Calculated properties

Task: estimate the rVV10 result for 211 MAX phase AlCNb2.
Answer: C33 291 GPa, C44 138 GPa and C66 104 GPa

Task: estimate the revPBE+D3 result for tetragonal AISe.
Answer: heat of formation -0.30 eV/atom
In experiments on AgInSe2 (I-42d), the formation enthalpy is -241.8 kJ/mol.

Q: What does r²SCAN give for cerussite (PbCO3) (Pnma)?
A: The V/N is 13.5 A^3/atom.
As measured, PbCO3 (Pnma) has a volume of 13.50 Å³/atom (diffraction).

Task: estimate the AM05 result for zinc blende copper monochloride (F-43m).
Answer: compression modulus 57 GPa
As measured, CuCl (F-43m) has a bulk modulus of 39.8 GPa (from measured elastic constants).

Task: estimate the HSE06 result for monoclinic YCl3 (yttrium trichloride) (C2/m).
Answer: computed minimum direct energy gap 6.53 eV

Q: What does PBE give for monoclinic AsRb3S11Ta2 (Cc)?
A: The V/N is 28.7 A^3/atom.
In the lab, AsRb3S11Ta2 (Cc) shows a volume of 25.67 Å³/atom (100 K, diffraction).

Q: What does optB86b-vdW give for α-silver gallate?
A: The modulus of elasticity in shear (isotropic) is 46.3 GPa, the polycrystalline Young's modulus E is 126 GPa, the orientation-averaged Poisson's ratio is 0.358, the C11 is 237 GPa, the C12 is 85.4 GPa and the C13 is 75.7 GPa.

Task: estimate the LDA result for δ-aluminium oxide hydroxide (Pmn2_1).
Answer: computed band-gap energy 6.44 eV

Q: What does OFR2 give for rock salt hafnium(III) nitride (Fm-3m)?
A: The heat of formation is -1.86 eV/atom.
When it is measured, the formation enthalpy is -373.6 kJ/mol (298 K, Kubaschewski thermochemical tables).

Q: What does G₀W₀@r2SCAN, plus r2SCAN's shift by spin-orbit coupling give for B1 strontium monoxide (on the r2SCAN structure)?
A: The computed minimum direct energy gap is 5.70 eV.
Measurements on SrO (Fm-3m) find a smallest direct gap of 5.79 eV (NaCl structure, 2 K, at X).

Q: What does rev-vdW-DF2 give for alpha-pentatantalum trisilicide (I4/mcm)?
A: The heat of formation is -0.59 eV/atom.
Measurements on it find a formation enthalpy of -76 kcal/mol (298 K).

Q: What does PBE+D3 give for NdN (Fm-3m)?
A: The V/N is 16.9 A^3/atom.
Measurements on it find a volume of 16.87 Å³/atom (diffraction).

Q: What does PBE0 give for t-sodium tetrathiophosphate?
A: The heat of formation is -0.99 eV/atom.

Q: What does HSE06 give for orthorhombic caesium lead bromide?
A: The computed minimum direct energy gap is 2.73 eV.

Task: estimate the revPBE+D3 result for orthorhombic C3Fe7 (Pnma).
Answer: compression modulus 265 GPa
Experiment gives C3Fe7 (hexagonal, ferromagnetic, P63mc) a bulk modulus of 201 GPa (300 K, powder XRD in diamond-anvil cell and multi-anvil press).

Task: estimate the G₀W₀@r2SCAN result for monoclinic Li2SO4·H2O (P2_1) (on the r2SCAN structure).
Answer: computed minimum direct energy gap 9.80 eV

Q: What does PBE0 give for orthorhombic germanium(II) sulfide (Pnma) (on the r2SCAN+rVV10 structure)?
A: The computed band-gap energy is 2.34 eV.
In the lab, GeS (Pnma) shows a band gap of 1.59 eV (single crystal, room-temperature absorption).

Task: estimate the HSE06 result for TiOBr (Pmmn).
Answer: heat of formation -2.43 eV/atom

Task: estimate the LAK result for rutile tin(IV) oxide (P4_2/mnm) (on the r2SCAN structure).
Answer: computed minimum direct energy gap 2.19 eV
Experimentally, SnO2 (P42/mnm) has a band gap of 3.7 eV (n-type).

Q: What does r²SCAN give for orthorhombic Ba2SmInSe5 (barium samarium indium selenide) (Cmc2_1)?
A: The V/N is 30.8 A^3/atom.
Measurements on it find a volume of 29.67 Å³/atom (153 K, diffraction).

Q: What does PBE give for orthorhombic O21Se6Sr4V2 (Fdd2)?
A: The unit cell dimension b is 26.128 angstrom and the cell parameter along the c axis is 13.278 angstrom.
In the lab, it shows a = 12.158, b = 25.161, c = 12.859 Å (296 K, diffraction, on the paper's own axes).

Task: estimate the r2SCANh result for AlB2-type vanadium diboride (P6/mmm).
Answer: modulus of elasticity in shear (isotropic) 269 GPa, polycrystalline Young's modulus E 625 GPa, orientation-averaged Poisson's ratio 0.162, C11 747 GPa, C12 129 GPa and C13 124 GPa
In experiments on VB2 (P6/mmm), the Young's modulus is 510 GPa.

Task: estimate the MS2 result for cubic Laves phase ytterbium dialuminide.
Answer: lattice parameter a 7.788 angstrom
Measurements on it find a = 7.884 Å (powder XRD).

Q: What does r²SCAN give for C40 TaSi2 (P6422)?
A: The V/N is 14.4 A^3/atom.
As measured, it has a volume of 14.47 Å³/atom (diffraction).

Task: estimate the PBE0 result for Pb2(VO)3(SeO3)5 (Pnma).
Answer: heat of formation -1.45 eV/atom

Task: estimate the LDA result for Mn2ZnAs2 (P-3m1) (remark: it relaxed far from the starting structure; in its own antiferromagnetic order).
Answer: net spin moment 0.00 Bohr magnetons per atom

Task: estimate the LDA result for pyrite-type RhSe2 (Pa-3).
Answer: m_spin(Rh) 0.00 Bohr magnetons

Task: estimate the r²SCAN result for tetragonal HoPO4 (holmium(III) phosphate) (I4_1/amd) (remark: the highest polar mode's).
Answer: Γ-point TO mode frequency 1061 1/cm

Q: What does r²SCAN give for orthorhombic NaB15 (sodium boride) (Imma)?
A: The binding energy per atom relative to free atoms is 5.95 eV/atom.

Task: estimate the BLYP result for C15 NbCr2 (Fd-3m).
Answer: lattice parameter a 7.019 angstrom
In experiments on it, a = 6.99 Å.

Task: estimate the r2SCANh result for 6H-perovskite Ba3O9Sb2Zn (remark: of the electrons alone, at long wavelengths).
Answer: optical refractive index 1.94 and linear birefringence 0.0297

Task: estimate the HSE06 result for orthorhombic yttrium monoaluminate.
Answer: ε_∞ 3.70
Experimentally, YAlO3 (Pnma) has an electronic permittivity of 3.677 (orthorhombic distorted perovskite (Pbnm), single crystal, along a, 300 K, spectroscopic ellipsometry).